Calculated properties

Q: What does GGA-PBEsol give for MnRb2Te2 (#72)?
A: The average volume per atom is 38.3 A^3/atom.
As measured, it has a volume of 39.08 Å³/atom (diffraction).

Task: estimate the MACE-MPA-0 (machine-learned potential) result for Fe4N (P-43m).
Answer: average volume per atom 10.9 A^3/atom
In the lab, it shows a volume of 10.89 Å³/atom (diffraction).

Task: estimate the GFN1-xTB (tight binding) result for NiCo2Si6 (#69).
Answer: average volume per atom 14.0 A^3/atom

Q: What does MACE-MPA-0 (machine-learned potential) give for Mg2EuSb2 (#164)?
A: The average volume per atom is 29.7 A^3/atom.
As measured, it has a volume of 29.49 Å³/atom (diffraction).

Q: What does r2SCAN meta-GGA give for Ti2WHfO8 (#44) (uniaxial strain ε = -0.8% along [010])?
A: The average volume per atom is 11.2 A^3/atom.

Q: What does rev-vdW-DF2 give for NbCrS4 (#187) (remark: doubtful)?
A: The average volume per atom is 17.9 A^3/atom.

Q: What does DFT-LDA give for hexagonal-diamond Ge?
A: The average volume per atom is 22.8 A^3/atom.
When Ge (Fd-3m) is measured, the volume is 22.64 Å³/atom (298 K, diffraction).

Q: What does GGA-PBEsol give for ZrSiC2 (#186)?
A: The average volume per atom is 13.1 A^3/atom.

Q: What does PET-OMAD-S (machine-learned potential) give for InGaO2 (R3m)?
A: The average volume per atom is 16.7 A^3/atom.

Q: What does PET-OMat-S (machine-learned potential) give for VO2 (#26) (under biaxial strain of +1.5% in the (001) plane) (remark: not the ground state)?
A: The average volume per atom is 11.4 A^3/atom.
As measured, unstrained VO2 (P21/c) has a volume of 9.84 Å³/atom (diffraction).

Q: What does GGA-PBEsol give for NiCoMn2P2 (#31) (under biaxial strain of +4.5% in the (001) plane)?
A: The average volume per atom is 11.5 A^3/atom.

Task: estimate the GGA-PBEsol result for AlNb3C2 (#194).
Answer: average volume per atom 13.2 A^3/atom